Task: estimate the DFT-r2SCAN result for In₃Sr (P6₃/mmc).
Answer: cell volume per atom 28.9 Å³/atom

Task: estimate the DFT-r2SCAN result for pyroxene ZnCaGe₂O₆.
Answer: cell volume per atom 11.9 Å³/atom
In the lab, it shows a volume of 12.01 Å³/atom (298 K, diffraction).